Zr2Nb6C3N5 in P3m1, +3% biaxial strain in the (0001) plane, other dimensions held by PET-MAD-S 1.6 (machine-learned potential) => total energy per atom referenced to zero strain 34.01 meV/atom, avg. in-plane stress (+ = tension) 14.70 GPa
anatase hafnium oxide, -1% biaxial strain in the (001) plane by PBEsol (remark: without LO-TO splitting) => maximum zone-center phonon frequency (no LO-TO splitting) 682 cm⁻¹; vs experiment: unstrained HfO2 (P21/c): highest zone-centre phonon 773 cm⁻¹ (Raman scattering)
bütschliite C2CaK2O6, -3% biaxial strain in the (10-10) plane by PBEsol => low-frequency dielectric constant 6.7
CoRuSi4 in R-3m, rhombohedral by SCAN => DOS near EF (about ±0.2 eV) 0.302 states/eV per atom
As2AlB3N6 in P3m1 by GFN1-xTB (tight binding) => cell volume per atom 10.8 A^3/atom
AuHgSn8 in C222, orthorhombic by PBE => cell volume per atom 27.3 A^3/atom
GaAlP2 in Ima2 by LDA (remark: doubtful: it includes the strain energy of another functional's geometry) => configurational energy (R3m ordering taken as zero) 0.318 meV/atom
Hf2N5Ti2V in C2/m, monoclinic by PBEsol => DOS near EF (about ±0.2 eV) 0.394 states/eV per atom
CsCl-type AuMn, +3% biaxial strain in the (111) plane, other dimensions held by r2SCAN => magnetic moment 0.00 Bohr magnetons per atom
TiMoN in P3m1 by SevenNet-l3i5 (machine-learned potential) => single-crystal elastic constant C44 74.58 GPa, polycrystalline Poisson's ratio ν (Hill average) 0.356, longitudinal acoustic velocity (polycrystalline average) 7.360 km/s, speed of sound (shear waves, polycrystal) 3.482 km/s, elastic-constant Debye temperature TD 508.8 K
B2CoFe in P2_1/m, monoclinic by r2SCAN => DOS near EF (about ±0.2 eV) 0.463 states/eV per atom, spin polarization near EF -58.31 %, maximum local spin moment 1.547 μ_B
SiGe5P8 in Pm by r2SCAN => crystallographic density Dx 3.331 g/cm^3, average nearest-neighbor distance ⟨dNN⟩ 2.298 Å, cell parameter a 9.848 Å, b 3.750 Å, c-axis length 9.893 Å, conventional-cell β 119.3 degrees
C3TaTiW in C2/c, monoclinic by PBE => DOS near EF (about ±0.4 eV) 0.355 states/eV per atom
BHf4Mo2N in P-3m1, trigonal by r2SCAN (remark: doubtful: it includes the strain energy of another functional's geometry) => E_f -0.40 eV atom⁻¹
half-Heusler BiCoHf by PBEsol => calculated band gap 1.03 eV
rock-salt tin antimonide, +0.8% biaxial strain in the (001) plane by PBEsol => crystallographic density Dx 6.973 g/cm^3, average nearest-neighbor distance ⟨dNN⟩ 3.039 Å, minimum first-shell coordination distance d_min of Sn 3.039 Å, longest Sn bond length in the first coordination shell 3.069 Å, lattice strain Δd/d0 of the (001) planes -0.180 %; vs experiment: unstrained SnSb (B1, Fm-3m): density 6.94 g/cm³
Bi2FeAlO6 in R3, +2.25% uniaxial strain along [0001], other dimensions held by PBEsol (remark: not the ground state) => magnetic moment 0.50 Bohr magnetons per atom
chromium phosphate (CrPO4), two-dimensional crystal by HSE06 => calculated band gap 4.26 eV
AlGaO3 in I4/mcm, tetragonal, at 16 GPa by PBEsol => cell parameter a 5.056 Å, c-axis length 6.765 Å, crystallographic density Dx 5.557 g/cm^3, average nearest-neighbor distance ⟨dNN⟩ 1.844 Å, avg. NN distance at the Ga site (8 neighbors) 2.293 Å
MnS8Ta4 in P6_3/mmc, hexagonal by PBEsol (remark: not the ground state) => DOS near EF (about ±0.4 eV) 0.383 states/eV per atom, spin polarization near EF 25.30 %, maximum local spin moment 3.200 μ_B; vs experiment: Mn0.25TaS2 (alloy): ordered moment 4.2 μB (for Mn, 4.2 K)
Mo4TaTi in P2/m, monoclinic, -0.75% biaxial strain in the (001) plane by PET-OMAD-S (machine-learned potential) => total energy per atom referenced to zero strain 1.671 meV/atom, avg. in-plane stress (+ = tension) -2.229 GPa
KLaZr2O6 in P4/mmm by MACE-MPA-0 (machine-learned potential) => lowest Γ-point phonon frequency excluding acoustic modes (imaginary reported as negative) -96.00 cm⁻¹
Pb3ZrTi2O9 in Pmm2, +2% biaxial strain in the (001) plane by PBEsol0 => calculated Eg^dir 4.304 eV
Bi3N5 in Imm2, orthorhombic by LDA => DOS near EF (about ±0.2 eV) 0.252 states/eV per atom